Q: What does DFT (LDA) give for Sm2Te3 (Pnma)?
A: The lattice constant a is 12.00 Å, the lattice constant b is 4.356 Å, the lattice constant c is 11.38 Å, the density is 7.628 g/cm³ and the mean distance to the nearest neighbour is 3.099 Å.
In experiments on it, the density is 7.31 g/cm³ (orthorhombic).

Q: What does PET-OMat-S+D3(BJ) (machine-learned potential) give for GeTi₃O₈ (P312, #149)?
A: The lowest optical phonon at the zone centre (negative if imaginary) is 12.15 cm⁻¹.

Q: What does DFT-PBEsol give for the Zr-Nb-Al compound Zr₃Nb₂Al₃ (P6₃/mcm, #193)?
A: The density of states within about 0.4 eV of the Fermi level is 0.775 states/eV per atom.

Q: What does DFT-PBE give for AuInTe2 (P3m1)?
A: The density of states within about 0.2 eV of the Fermi level is 0.235 states/eV per atom.

Task: estimate the DFT-PBE result for Nb₂AsP (Imm2, #44) (+1% equibiaxial strain in (001), other strain components zero).
Answer: mean distance to the nearest neighbour 2.582 Å, shortest distance from As to its first shell of neighbours 2.632 Å and longest distance from As to its first shell of neighbours 2.645 Å

Q: What does DFT-PBE give for the strontium rhodium oxide Sr₂RhO₄ (I4/mmm, #139)?
A: The density is 5.782 g/cm³, the mean distance to the nearest neighbour is 2.132 Å, the lattice constant a is 3.927 Å, the lattice constant c is 12.75 Å and the mean distance from the Rh site to its 6 nearest neighbours is 1.998 Å.
As measured, it has a = 3.85, c = 12.9 Å (K2MgF4 type).

Task: estimate the PET-MAD-S 1.6 (machine-learned potential) result for wurtzite InN (P6₃mc, #186) (at 1.5 gigapascals).
Answer: volume 15.4 Å³ per atom
In the lab, InN (P63mc) at ambient pressure shows a volume of 15.39 Å³/atom (diffraction).

Task: estimate the EAM (force field) result for Fe2PtPd2Ni3 (Pmm2) (remark: without LO-TO splitting).
Answer: highest zone-center phonon 264 cm⁻¹

Task: estimate the DFT-r2SCAN result for the Co-Cu compound CoCu (P6̄m2, #187) (remark: doubtful: it includes the strain energy of another functional's geometry).
Answer: formation energy 0.11 eV per atom

Task: estimate the HSE06@PBE result for the indium gallium aluminum oxide In₂GaAlO₆ (Cm, #8) (+2% equibiaxial strain in (001)).
Answer: calculated smallest direct gap 3.206 eV

Q: What does PET-OMat-S (machine-learned potential) give for Ge₉Si (R3m, #160)?
A: The volume is 23.5 Å³ per atom.

Task: estimate the PET-MAD-S 1.6 (machine-learned potential) result for Sc2Al (P63/mmc).
Answer: volume 21.3 Å³ per atom

Q: What does DFT-PBE give for the zirconium nickel silicide Zr₃Ni₅Si₈ (Pmm2, #25) (at 2 gigapascals)?
A: The volume is 13.9 Å³ per atom.

Q: What does DFT-HSE06 give for ScLuSi₂O₇ (C2, #5) (remark: doubtful)?
A: The calculated band gap is 5.09 eV.

Q: What does DFT-PBE give for the magnesium hafnium oxide MgHf₂O₅ (Cmcm, #63) (remark: doubtful)?
A: The hole mass (harmonic mean over directions) is 1.045 m_e.

Task: estimate the GFN1-xTB (tight binding) result for the hafnium titanium nitride HfTi₄N₅ (Immm, #71).
Answer: volume 9.3 Å³ per atom

Q: What does DFT (LDA) give for L12 AgPt₃ (+0.5% equibiaxial strain in (110)) (remark: doubtful)?
A: The mean Fermi velocity is 4.117 10⁵ m/s.

Task: estimate the rev-vdW-DF2 result for the barium bismuth tantalum oxide Ba₂BiTaO₆ (Pmm2, #25).
Answer: volume 17.7 Å³ per atom

Q: What does PW91 give for Zn₄Mg₂SSe₅ (P3m1, #156) (-0.8% equibiaxial strain in (0001))?
A: The calculated band gap is 1.47 eV.

Task: estimate the PET-OMAD-S (machine-learned potential) result for the hafnium titanium oxide HfTi₃O₈ (Immm, #71) (+1.5% axial strain in the [010] direction).
Answer: volume 10.9 Å³ per atom

Q: What does DFT-PBE give for the Ca-Fe-Mo-Bi compound Ca₂FeMoBi₄ (P4̄m2, #115) (at 3 gigapascals)?
A: The magnetic moment is 0.32 μB per atom.

Task: estimate the DFT-PBE result for TiMoS5 (Pmn21) (at 2 GPa).
Answer: calculated band gap 0.00 eV

Task: estimate the MACE-MPA-0 (machine-learned potential) result for MoLi₅NAs₂ (P4/mmm, #123) (remark: without LO-TO splitting).
Answer: highest zone-center phonon 622 cm⁻¹

Task: estimate the PBE+U result for CoF2 (P42/mnm) (-2.4% biaxial strain in the (001) plane).
Answer: calculated smallest direct gap 3.852 eV